At the rev-vdW-DF2 level, trigonal TaSi7C4Ge4 in P3m1, trigonal shows a volume of 14.9 Å³ per atom. At the LAK level, TaSi5C2Ge4 in Pm (remark: doubtful) shows a density of states within about 0.4 eV of the Fermi level of 0.245 states/eV per atom. At the SevenNet-0+D3(BJ) (machine-learned potential) level, monoclinic MgHg3Te4 in Pm, monoclinic shows a volume of 34.7 Å³ per atom. At the PBE0 level, cubic KLaHfTiO6 in F-43m, cubic shows a calculated smallest direct gap of 4.638 eV. At the PBE level, orthorhombic Na2AgCuO4 in Amm2, orthorhombic (biaxially strained by +1% in the (100) plane) shows a volume of 15.0 Å³ per atom. At the MACE-MPA-0 (machine-learned potential) level, orthorhombic WMoPt2 in Pmm2, orthorhombic shows an energy of formation of -0.29 eV per atom. At the PBE level, CdS in P63mc (on the lattice of CdSe) shows a bulk modulus of 27 GPa. In the lab, unstrained CdS (wurtzite, P63mc) shows a bulk modulus of 62 GPa (298 K). At the PBEsol level, orthorhombic Ti2NbMoAl12 in Pmmm, orthorhombic (biaxially strained by -1% in the (100) plane) shows a longest distance from Ti to its first shell of neighbours of 2.840 Å and a strain normal to the (100) plane of 0.646 %. According to vdW-DF-cx, PdIn2 in R3m (on the lattice of AuIn2) has a density of states within about 0.2 eV of the Fermi level of 0.484 states/eV per atom and a mean Fermi velocity of 7.640 10⁵ m/s. At the PBEsol level, tetragonal BaTiO3 in P4mm (+1% uniaxial strain along [001]) shows a mean electron mass of 0.63 electron masses. As measured, BaTiO3 (P4mm) has an electron mass of 6.5 m_e (n-type). According to PBEsol, tetragonal Sr2ZrSnO6 in I4/m, tetragonal (ε_[001] = -1.6%, uniaxial) has a static permittivity of 27.3. At the LDA level, Ta2NbN3 in R32 (+1.6% biaxial strain in the (10-10) plane) shows a volume of 10.7 Å³ per atom. At the LDA level, orthorhombic Pd3Ag3Sn2 in Pmm2, orthorhombic (biaxially strained by -2.4% in the (100) plane) shows a calculated band gap of 0.00 eV. At the HSE06 level, hexagonal GaN in P-6m2, hexagonal (under 10 GPa pressure) shows a calculated band gap of 0.00 eV. In experiments on GaN (wurtzite, P63mc) at ambient pressure, the band gap is 3.39 eV (298 K). At the PBE+D3(BJ) level, trigonal AgBiSe2 in P3m1, trigonal (cell parameters taken from AuBiSe2) shows a mean distance to the nearest neighbour of 2.605 Å and a mean distance from the Ag site to its 3 nearest neighbours of 2.532 Å. According to GLLB-SC, trigonal ScGeBi3Te7 in P3m1, trigonal has a hole mass (harmonic mean over directions) of 0.321 m_e. According to PBEsol, wurtzite MgO in P6_3mc, hexagonal (+3% shear, axes [11-20] and [1-100]) has a mean distance to the nearest neighbour of 1.972 Å, a shortest distance from Mg to its first shell of neighbours of 1.972 Å and a longest distance from Mg to its first shell of neighbours of 1.993 Å. At the SevenNet-0+D3(BJ) (machine-learned potential) level, orthorhombic BiSbS2I2 in Pmn2_1, orthorhombic shows a volume of 29.5 Å³ per atom. At the PBEsol level, rhombohedral MgZnSe2 in R3m, rhombohedral (under 4.5 GPa pressure) shows a mean electron mass of 0.14 electron masses. According to PBE+D3(BJ), hexagonal FeNbS4 in P-6m2, hexagonal (antiferromagnetic order between adjacent (10-10) planes) has a volume of 17.2 Å³ per atom. According to r2SCAN, LiBF4 in Cmcm has a lowest optical phonon at the zone centre (negative if imaginary) of 62.55 cm⁻¹, a mean electronic relative permittivity of 1.819 and a long-wavelength refractive index (mean over directions) of 1.349. According to PBE, orthorhombic In8SeSTe6 in Cmm2, orthorhombic (ε_[010] = +1.5%, uniaxial) (remark: doubtful: the gap is so narrow that the bands may be crossed or inverted) has a calculated smallest direct gap of 0.049 eV. According to PBE, orthorhombic GaAl2N3 in Cmcm, orthorhombic has a calculated smallest direct gap of 2.344 eV. Experiment gives GaAl2N3 (alloy, P63mc) a band gap of 4.87 eV (film, optical transmittance and reflectance). At the r²SCAN+rVV10 level, A15 V3Si in Pm-3n, cubic shows a density of states within about 0.2 eV of the Fermi level of 1.407 states/eV per atom. According to MACE-MPA-0 (machine-learned potential), tetragonal ZrSiSe in P4/nmm, tetragonal has a shear modulus (Hill average) of 80.91 GPa, a Young's modulus (Hill average) of 189.1 GPa, an elastic constant C11 of 247.2 GPa, an elastic constant C12 of 71.27 GPa, an elastic constant C13 of 47.89 GPa and an elastic constant C33 of 106.5 GPa. According to PBE, B2 MnZn in Pm-3m (remark: not the ground state) has a density of states within about 0.2 eV of the Fermi level of 0.546 states/eV per atom, a mean Fermi velocity of 2.915 10⁵ m/s, a spin polarisation near the Fermi level of -7.64 %, an elastic constant C11 of 95.57 GPa, an elastic constant C12 of 106.7 GPa and an elastic constant C44 of 106.6 GPa. At the PBEsol level, Ca2RuO4 in Cmce (-0.75% uniaxial strain along [010]) shows a lattice constant a of 12.46 Å, a lattice constant b of 5.196 Å, a lattice constant c of 5.261 Å, a density of 4.781 g/cm³, a mean distance to the nearest neighbour of 2.053 Å and a shortest distance from O to its first shell of neighbours of 1.913 Å. According to PBE, cubic Al4SbAs3 in P-43m, cubic (remark: doubtful) has a static permittivity of 12.5. According to PBEsol, cubic AlN in F-43m, cubic (biaxially strained by -0.8% in the (001) plane) (remark: without LO-TO splitting) has a top optical phonon of 664 cm⁻¹. In the lab, AlN (F-43m) shows a highest zone-centre phonon of 646 cm⁻¹ (film, infrared spectroscopic ellipsometry). According to SevenNet-0 (machine-learned potential), rhombohedral Hf3V2N5 in R-3m, rhombohedral has an elastic constant C44 of 79.55 GPa, a Poisson's ratio (Hill average) of 0.374, a longitudinal speed of sound in a polycrystal of 5.559 km/s, a transverse speed of sound in a polycrystal of 2.497 km/s and an elastic Debye temperature of 385.1 K. According to PBE, GaAl2P2Sb in P3m1 has an elastic constant C44 of 34.81 GPa, a Poisson's ratio (Hill average) of 0.250, a Vickers hardness (empirical estimate) of 5.772 GPa, a longitudinal speed of sound in a polycrystal of 5.679 km/s, a transverse speed of sound in a polycrystal of 3.280 km/s and an elastic Debye temperature of 376.1 K. According to LAK, tetragonal In2GaAlN4 in I-42m, tetragonal (remark: doubtful: it includes the strain energy of another functional's geometry) has an energy relative to the I-4 order of 37.88 meV/atom.